Task: estimate the CHGNet 0.3.0 (machine-learned potential) result for MgBe2As2 (space group P-3m1).
Answer: bulk modulus 86 GPa

Task: estimate the PBE+D3(BJ) result for kesterite-type Cu2ZnSnSe4.
Answer: volume 23.7 Å³/atom
When Cu2ZnSnSe4 (I-42m) is measured, the volume is 22.93 Å³/atom (diffraction).

Task: estimate the revPBE result for fluorite-type AuGa2.
Answer: computed band gap 0.00 eV
In experiments on AuGa2 (Fm-3m), the band gap is 0 eV (CaF2 type, a metal, no gap).

Q: What does PET-OMAD-S (machine-learned potential) give for Ba2SnTiO6 (space group Amm2) (+0.5% uniaxial strain along [001])?
A: The volume is 13.5 Å³/atom.

Q: What does GW (G0W0@PBE) give for 4H-SiC (space group P63mc) (+2.4% uniaxial strain along [1-100], other dimensions held)?
A: The computed smallest direct gap is 4.189 eV.
Experiment gives unstrained SiC (cubic, F-43m) a smallest direct gap of 6.0 eV (300 K).

Task: estimate the DFT (PBEsol) result for HfTa (space group P-3m1).
Answer: computed band gap 0.00 eV

Task: estimate the SevenNet-l3i5 (machine-learned potential) result for SnGe3Si8 (space group P3m1) (+2% uniaxial strain along [0001]).
Answer: energy relative to the unstrained cell 3.110 meV/atom and uniaxial stress, positive in tension 2.219 GPa

Task: estimate the DFT (PBEsol) result for In2ScAlO6 (space group I4/m) (at 4 GPa).
Answer: volume 10.8 Å³/atom